Q: What does HSE06 give for ordered InP0.25As0.25Sb0.5 (Aem2) (under 1.5 GPa)?
A: The theoretical smallest direct gap is 0.488 eV.

Q: What does HISS give for C11H17NSe3 (P1)?
A: The theoretical smallest direct gap is 4.136 eV.

Q: What does HSE06 give for Al4CO4 (Cmc21) (+1% strain along the [100] axis, no transverse cell relaxation)?
A: The theoretical smallest direct gap is 5.245 eV, the median energy of the optical transitions is 10.81 eV, the energy relative to the unstrained cell is 1.055 meV/atom and the uniaxial stress, positive in tension is 2.974 GPa.

Q: What does HSE06 give for Li5AgSe4 (C2/m) (remark: doubtful)?
A: The theoretical smallest direct gap is 1.101 eV.

Task: estimate the HSEsol result for SrAl2O4 (P21/m).
Answer: theoretical smallest direct gap 6.309 eV
Experimentally, SrAl2O4 (P21) has a band gap of 6.5 eV.

Task: estimate the HSE06 result for CdAl4Sb4Se (R3m) (under uniaxial strain of +1.2% in the [11-20] direction).
Answer: theoretical smallest direct gap 1.505 eV, energy relative to the unstrained cell 0.994 meV/atom and uniaxial stress, positive in tension 0.930 GPa

Q: What does HSE06 give for SrAg2GeS2Se2 (P1) (biaxially strained by -2% in the (010) plane)?
A: The theoretical smallest direct gap is 1.251 eV, the energy relative to the unstrained cell is 3.257 meV/atom and the mean in-plane stress, positive in tension is -1.008 GPa.

Q: What does HSE12 give for KAgO2 (Pmmm) (-3% biaxial strain in the (001) plane, other dimensions held)?
A: The theoretical smallest direct gap is 3.485 eV.

Task: estimate the HISS result for Ba2ZnS3 (Pnma) (biaxially strained by +0.8% in the (001) plane).
Answer: theoretical smallest direct gap 3.282 eV
Measurements on unstrained Ba2ZnS3 (Pnma) find a band gap of 3.18 eV (powder, optical absorption spectrum).

Task: estimate the HSE06 result for CaSnO3 (P4/mbm).
Answer: theoretical smallest direct gap 4.191 eV and median energy of the optical transitions 10.86 eV

Q: What does WC give for Sr2V2O7 (Cmcm)?
A: The theoretical smallest direct gap is 1.226 eV.
In the lab, Sr2V2O7 (P-1) shows a band gap of 2.97 eV (powder, UV-visible absorption edge).

Q: What does HSE06+D3 give for C4H11NO2Se (Pmn21) (at the lattice parameters of C4H11NO2S)?
A: The theoretical smallest direct gap is 5.808 eV and the hole mass (harmonic mean over directions) is 1.284 m_e.

Q: What does AM05 give for Sr2TeSe2 (I4/mmm) (under 2 GPa)?
A: The theoretical smallest direct gap is 1.542 eV.

Q: What does HSE06 give for Cs2KSnOF5 (I4mm) (-2.4% strain along the [110] axis, no transverse cell relaxation)?
A: The theoretical smallest direct gap is 4.775 eV, the energy relative to the unstrained cell is 3.023 meV/atom and the uniaxial stress, positive in tension is -1.802 GPa.

Task: estimate the HSE06 result for GeBr2 (P-3m1).
Answer: theoretical smallest direct gap 2.978 eV

Q: What does PBEsol give for Al2B4As3PSb2 (Cm) (under uniaxial strain of -1.5% in the [010] direction)?
A: The theoretical smallest direct gap is 0.387 eV.